At the r2SCAN meta-GGA level, LaTh$_{2}$Ru$_{3}$ (Pmmn, no. 59) shows a volume of 23 Å³/atom.
According to r2SCAN meta-GGA, Co$_{2}$RuAl$_{3}$ (P$\bar{3}$m1, no. 164) has a volume of 12 Å³/atom.
At the HSE06 hybrid DFT level, Ga$_{4}$Ge$_{3}$O$_{12}$ (P2/m, no. 10) shows a volume of 10 Å³/atom.
According to r2SCAN+rVV10, ordered BiVW$_{0.5}$Mo$_{0.5}$O$_{7}$ (P$\bar{1}$, no. 2) has a volume of 13 Å³/atom.
At the r2SCAN meta-GGA level, Ni$_{8}$Pt (I4/mmm, no. 139) shows a volume of 11 Å³/atom.
At the r2SCAN+rVV10 level, NbW$_{2}$Se$_{2}$S$_{3}$Cl (R3m, no. 160) shows a volume of 19 Å³/atom.
At the r2SCAN meta-GGA level, trirutile LiTaWO$_{6}$ shows a volume of 11 Å³/atom.
At the r2SCANh level, Sr11Ta3O18 (C2/c) shows a volume of 15 Å³/atom.
According to r2SCAN meta-GGA, Mo$_{3}$Ge$_{2}$N$_{2}$ (Pbcm, no. 57) has a volume of 13 Å³/atom.
At the r2SCAN+rVV10 level, Mg$_{2}$CoN$_{2}$ (Cmme, no. 67) shows a volume of 11 Å³/atom.
At the r2SCAN+rVV10 level, Al$_{7}$Sb$_{2}$Te$_{8}$ (P1, no. 1) shows a volume of 32 Å³/atom.
According to revTPSS, Ti2BN (Pmmm) has a volume of 10 Å³/atom.
At the DFT (PBEsol) level, Ta$_{2}$BS$_{2}$ (R$\bar{3}$m, no. 166) shows a volume of 16 Å³/atom.
At the revTPSS level, La2Ir (Pnma) shows a volume of 33 Å³/atom.
According to r2SCAN meta-GGA, RbAgCuVTe$_{4}$ (Ama2, no. 40) has a volume of 33 Å³/atom.
According to r2SCAN meta-GGA, half-Heusler NbIrSn (no spin) has a volume of 20 Å³/atom.
At the HSE06 hybrid DFT level, La$_{12}$Sc$_{8}$Al$_{11}$BO$_{48}$ (I$\bar{4}$, no. 82) shows a volume of 13 Å³/atom.
According to DFT (PBEsol), In$_{3}$O$_{4}$ (Fd$\bar{3}$m, no. 227) has a volume of 14 Å³/atom.
At the HSE06 hybrid DFT level, LiGaAl$_{2}$O$_{2}$N$_{2}$ (P2$_{1}$, no. 4) shows a volume of 10 Å³/atom.
According to r2SCAN+rVV10, K$_{2}$Pt$_{2}$In (C2/c, no. 15) has a volume of 26 Å³/atom.
According to r2SCAN+rVV10, Ca$_{7}$Mg$_{2}$Sb$_{2}$Te$_{6}$ (P$\bar{3}$m1, no. 164) has a volume of 31 Å³/atom.
When SiC (Cmc21) is measured, the volume is 10.35 Å³/atom (292 K, diffraction). According to r2SCAN meta-GGA, SiC (Cmc2$_{1}$, no. 36) has a volume of 11 Å³/atom.
According to HSEsol, Cs20As4PoS15F8 (Cm) has a volume of 36 Å³/atom.
According to r2SCAN meta-GGA, Y$_{7}$Ir$_{6}$ (I4/mmm, no. 139) has a volume of 21 Å³/atom.
According to r2SCAN+rVV10, LiAgSiTe$_{3}$ (Cc, no. 9) has a volume of 29 Å³/atom.
According to r2SCAN meta-GGA, KZr$_{2}$AsS$_{2}$ (P$\bar{3}$m1, no. 164) has a volume of 22 Å³/atom.
In the lab, TaO(PO4) (P21/c) shows a volume of 14.08 Å³/atom (diffraction). According to r2SCAN meta-GGA, TaO(PO$_{4}$) (Pna2$_{1}$, no. 33) has a volume of 14 Å³/atom.
According to r2SCAN meta-GGA, LiTiW3Si8N16 (R3m) has a volume of 11 Å³/atom.
According to r2SCAN meta-GGA, HfBeSi (P63/mmc) has a volume of 14 Å³/atom.
At the r2SCAN+rVV10 level, Hg$_{13}$Te$_{2}$ (P$\bar{3}$m1, no. 164) shows a volume of 28 Å³/atom.
At the r2SCAN meta-GGA level, Sc$_{2}$GaSi$_{2}$ (P4/mbm, no. 127) shows a volume of 17 Å³/atom.
According to r2SCAN+rVV10, Li$_{3}$B$_{13}$N$_{14}$ (Pm, no. 6) has a volume of 9 Å³/atom.